Calculated properties

[PBEsol] Ir2Si (space group Pnma), isolated Cr solute atom: Cr solution energy E_sol = -0.06 eV, Cr dissolution enthalpy under solute-saturated conditions = 0.86 eV, ΔV per Cr atom = 0.0 Å3
[r2SCAN+rVV10] AgTeSe (space group P2/c): bulk modulus B = 36 GPa
[PBEsol] MoCoB (space group Pnma): magnetic moment per atom = 0.0 μB/atom
[r2SCAN+rVV10] LaZn3As3 (space group Pnma): mean atomic volume = 21 Å³ per atom [experiment: volume = 21.41 Å³/atom (296 K, diffraction)]
[r2SCAN+U] ZnNiSi2O6 (space group C2/c), neutral nickel vacancy defect (Vac_Ni): vacancy-induced Δμ_tot = 4 μ_B
[r2SCAN] C16 Zr2Ni (space group I4/mcm), (111) surface, no spin: specific surface energy = 2.0 J/m2
[r2SCAN+rVV10] LiGaSnSe4 (space group I-4): magnetic moment per atom = 0.0 μB/atom
[HSE06] zinc oxysulfate (Zn3O(SO4)2) (space group Cmcm): electronic dielectric constant = 2.66, lowest Γ-point optical vibrational wavenumber = 17 cm⁻¹, max. Gamma-point phonon frequency (incl. LO/TO splitting) = 1325 cm⁻¹
[PBE0] Ca3Al8RhO16 (space group Cm): calculated bandgap energy = 4.2 eV
[r2SCAN+rVV10] BiSnO2Cl (space group I4mm): bulk modulus B = 49 GPa
[r2SCAN+rVV10] monoclinic zinc diarsenide: E_form = -0.2 eV/atom [experiment: formation enthalpy = -73.61 kJ/mol (emf of a molten-salt cell)]
[r2SCAN] (1 1 0)-oriented BaPbBr2F2 surface (space group P4mm): specific surface energy = 0.4 J/m2
[r2SCAN+D4] Er2SbI2 (space group P-3m1): mean atomic volume = 34 Å³ per atom
[r2SCAN] (0 1 0)-oriented Fe2Ni surface (space group Cmcm): workfunction = 4.6 eV
[r2SCAN] VCoSi (space group Pnma): highest magnetic moment on any atom = 1.06 μ_B, μ0M = 0.00 T, energy change from FM to the most stable non-FM ordering = -31 meV per magnetic atom
[HSEsol] famatinite-type Cu3AsSe4: calculated bandgap energy = 0.3 eV [experiment: band gap = 0.88 eV (298 K)]
[r2SCAN] SrRh4As12 (space group Im-3): bulk modulus B = 119 GPa
[r2SCAN] wurtzite-stannite CZTS: E_form = -0.6 eV/atom [experiment: Cu2ZnSnS4 (I-4): formation enthalpy = -468 kJ/mol (at 298 K, by reaction calorimetry from simple sulphides)]
[r2SCAN+rVV10] Sc3SnB (space group Pm-3m): mean atomic volume = 20 Å³ per atom [experiment: volume = 19.10 Å³/atom (diffraction)]
[r2SCAN] Ta3W (space group Immm): mean atomic volume = 17 Å³ per atom
[r2SCAN] (0 0 1)-oriented Ti2Ru surface (space group I4/mmm): adsorption energy E_ads of F at the r2SCAN level = -2.617 eV
[r2SCAN] Cu2HfSn (space group P63/mmc): current spin polarization (I_maj − I_min)/(I_maj + I_min) = 0.00 %, lowest intraband plasma frequency over all polarization directions = 2.91 eV, plasma frequency maximized over polarization directions = 3.02 eV, electron mean free path–resistivity product λρ_0 = 31.5 10⁻¹⁶ Ω m², ρ0λ along the optimal transport axis = 30.9 10⁻¹⁶ Ω m², resistivity–mean free path product along the least favorable axis = 31.8 10⁻¹⁶ Ω m²
[r2SCANh] ScAl7Te16O44 (space group P1): calculated band gap with SOC = 4.01 eV, crystallographic density Dx = 4.99 g/cm3, energy relative to competing phases = 7 meV/atom
[r2SCAN] CuNiPdO4 (space group P4122): highest magnetic moment on any atom = 1.25 μ_B, μ0M = 0.16 T, magnitude of the spin polarisation P at the Fermi energy = 100 %, energy change from FM to the most stable non-FM ordering = 11 meV per magnetic atom